Computed values

compound & space group & system & method & remark & electron work function [eV] & experiment \\
\hline
Rh(111) under 3% of biaxial tension & - & - & r2SCAN+rVV10 & the slab's magnetism may be an artefact & 5.06 & - \\
Cu (copper) & Fm-3m & (210) surface, stepped surface with (110) terraces, unreconstructed & r2SCAN+rVV10 on rescaled PBEsol geometries & not checked against measurements & 4.37 & work function = 4.37 eV ((210) face) \\